According to MACE-MPA-0 (machine-learned potential), cubic Mn3 Rh1 (space group Pm-3m) (+2.25% isotropic strain within the (001) plane) (remark: without LO-TO splitting) has a top optical phonon of 181 cm⁻¹.
At the SevenNet-l3i5 (machine-learned potential) level, tetragonal Hg1 Nb1 Rh2 (space group I4/mmm) (-1% isotropic strain within the (001) plane) (remark: without LO-TO splitting) shows a top optical phonon of 170 cm⁻¹.
According to hybrid DFT (HSE06), CuGePTe (space group R3m) (remark: without LO-TO splitting) has a top optical phonon of 352 cm⁻¹.
According to r2SCAN+D3(BJ), rhombohedral Te2 Zr1 (space group R-3m) (at 4.5 GPa) (remark: without LO-TO splitting) has a top optical phonon of 235 cm⁻¹.
According to DFT (PBEsol), Al4AsSb3 (space group I-42m) (remark: without LO-TO splitting) has a top optical phonon of 347 cm⁻¹.
At the HSE12s level, Nb2Pd (space group Fmmm) (remark: doubtful: differences from other cells or methods may come from unequal k-meshes, smearings or other settings; without LO-TO splitting) shows a top optical phonon of 234 cm⁻¹.
According to PET-OMAD-S (machine-learned potential), γ-MoC (biaxially strained by +2% in the (0001) plane, cell otherwise fixed) (remark: without LO-TO splitting) has a top optical phonon of 561 cm⁻¹.
At the DFT (PBEsol) level, orthorhombic C1 V3 (space group Cmcm) (remark: without LO-TO splitting) shows a top optical phonon of 619 cm⁻¹.
According to PET-OMat-S (machine-learned potential), orthorhombic Ag1 Te1 Tl1 (space group Cmcm) (remark: doubtful: it relaxed to a cell whose proportions differ from the given one's by over 8%; without LO-TO splitting) has a top optical phonon of 105 cm⁻¹.
According to DFT (r2SCAN), monoclinic Ga3 In1 P3 Sb1 (space group Pm) (shear strain of +4.5% between the [010] and [100] directions) (remark: without LO-TO splitting) has a top optical phonon of 346 cm⁻¹.
According to r2SCAN+D4, cubic Cs3 F1 O4 Te1 (space group P-43m) (+3% isotropic strain within the (111) plane) (remark: without LO-TO splitting) has a top optical phonon of 792 cm⁻¹.
At the DFT (r2SCAN) level, Rb2TaSCl5 (space group I4mm) (remark: without LO-TO splitting) shows a top optical phonon of 474 cm⁻¹.
At the rev-vdW-DF2 level, hexagonal S2 W1 (space group P6_3mc) (remark: without LO-TO splitting) shows a top optical phonon of 381 cm⁻¹. In experiments on S2 W1 (P63/mmc), the highest zone-centre phonon is 438.3 cm⁻¹ (powder, 300 K, infrared reflectance).
At the PET-OMAD-S (machine-learned potential) level, monoclinic Al1 Cs1 Se3 (space group Cc) (biaxially strained by +1.6% in the (001) plane, cell otherwise fixed) (remark: without LO-TO splitting) shows a top optical phonon of 390 cm⁻¹.
According to rVV10, triclinic Br2 Cl1 Lu1 (space group P1) (remark: without LO-TO splitting) has a top optical phonon of 237 cm⁻¹.
At the DFT (PBEsol) level, trigonal Al1 In1 Sb2 (space group P3m1) (-0.75% isotropic strain within the (0001) plane) (remark: without LO-TO splitting) shows a top optical phonon of 307 cm⁻¹.